Calculated properties

With PBEsol, we obtain for CeB6 in Pm-3m a volume per atom of 10 Å³/atom. As measured, CeB6 (Pm-3m) has a volume of 10.16 Å³/atom (338 K, diffraction).
Calculations on ZnCdSi2O6 in R3, rhombohedral with PBE (remark: doubtful: it includes the strain energy of another functional's geometry) yield an E_form of -2.0 eV per atom.
Calculations on KCsTeCl6 in F-43m, cubic (ε_biax = +4.5% in the (111) plane) with WC yield a harmonic mean of the directional hole effective masses of 2.639 m_e.
With PET-OMat-S (machine-learned potential), we obtain for HgMg3STe3 in Pmm2, orthorhombic (remark: without LO-TO splitting) a top zone-centre optical mode of 328 cm-1.
Calculations on BiGa in P6_3/mmc, hexagonal with PBE yield a volume per atom of 28 Å³/atom.
Calculations on GaN (uniaxial strain ∥ [11-20]: +1.5%) with PBEsol yield a lattice constant a of 3.183 Å, a unit-cell parameter c of 5.172 Å, a ρ of 6.068 g cm⁻³, a nearest-neighbor distance averaged over all atoms of 1.948 Å, a minimum first-shell coordination distance d_min of N of 1.948 Å and a longest center-to-vertex distance in the N coordination polyhedron of 1.955 Å. Experiment gives unstrained GaN (hexagonal, P63mc) a = 3.189, c = 5.185 Å. Experiment gives unstrained GaN (wurtzite, P63mc) a density of 6.15 g/cm³ (300 K).
Calculations on ScGeSbTe4 in I-4m2 with PET-OMat-S (machine-learned potential) yield a volume per atom of 31 Å³/atom.
With MACE-MPA-0 (machine-learned potential), we obtain for Pb2Si in Imm2 (+1.5% uniaxial strain along [100]) a volume per atom of 34 Å³/atom.
Calculations on Na2GeO3 in Cmc2_1, orthorhombic (at 10 GPa) with AM05 yield a harmonic mean of the directional hole effective masses of 3.038 m_e.
Calculations on GaZn2CuS4 in I-42m, tetragonal (uniaxial strain ∥ [001]: +2%) with PBE+D3(BJ) yield an electron band mass of 0.16 m_e.
With r2SCAN, we obtain for zinc-blende SiGe in F-43m (remark: without LO-TO splitting) a top zone-centre optical mode of 413 cm-1. Experimentally, Si0.5Ge0.5 (diamond-type random alloy, Fd-3m) has a highest zone-centre phonon of 490 cm⁻¹ (film, 300 K, Raman scattering).
Calculations on RuHfCa2O6 in C2/m, monoclinic with PBEsol yield a ρ of 6.320 g cm⁻³, a nearest-neighbor distance averaged over all atoms of 2.055 Å, a lattice constant a of 9.483 Å, a unit-cell edge length b of 5.555 Å, a unit-cell parameter c of 5.552 Å and a β angle of the conventional unit cell of 125.0 °.
With PBE+D3(BJ), we obtain for Ga3InTeSe3 in P3m1, trigonal (ε_biax = +1.5% in the (0001) plane) (remark: without LO-TO splitting) a top zone-centre optical mode of 289 cm-1.
With rSCAN, we obtain for rock-salt HgTe in Fm-3m (started as rocksalt) a volume per atom of 28 Å³/atom. In experiments on HgTe (F-43m), the volume is 33.70 Å³/atom (diffraction).
With PBE, we obtain for GeSi2N4 in Pm, monoclinic (at 20 GPa) a lowest optical phonon frequency at Γ (imaginary shown as negative) of 110.7 cm-1 and a direction-averaged optical dielectric constant of 4.427.
Calculations on rock-salt InSe in Fm-3m with PBE yield a volume per atom of 26 Å³/atom.
With PBE, we obtain for Mo3W5N8 in C2/m (+2.4% uniaxial strain along [001]) a longest center-to-vertex distance in the N coordination polyhedron of 2.224 Å and a ⟨ε⊥⟩ of -0.550 %.
Calculations on L10 GaTi (ε_biax = +1.6% in the (001) plane) with PBEsol yield a lattice constant a of 2.820 Å, a unit-cell parameter c of 3.857 Å, a ρ of 6.364 g cm⁻³, a nearest-neighbor distance averaged over all atoms of 2.774 Å, a minimum first-shell coordination distance d_min of Ga of 2.774 Å and a longest center-to-vertex distance in the Ga coordination polyhedron of 2.820 Å.
Calculations on TiWN2 in P3m1 with PBE yield an E_form of -0.7 eV per atom.
Calculations on ZnPbS2 in R-3m, rhombohedral (at 2 GPa) with PBEsol yield a volume per atom of 20 Å³/atom.
With PBEsol, we obtain for a free-standing 2D crystal of V2Se2Te an E_form of -0.4 eV per atom.
With HSE06, we obtain for CuPt-type In0.5Ga0.5As a computed direct band gap of 0.479 eV. In experiments on In0.5Ga0.5As (alloy, F-43m), the band gap is 0.75 eV.
Calculations on Al4AsSb3 in P-43m with r2SCAN yield an electron band mass of 0.18 m_e.
Calculations on berlinite (AlPO4) in P3_221, trigonal with PBE (remark: doubtful: it includes the strain energy of another functional's geometry) yield an E_form of -2.6 eV per atom. Measurements on it find a formation enthalpy of -1733.4 kJ/mol (berlinite, 298.15 K).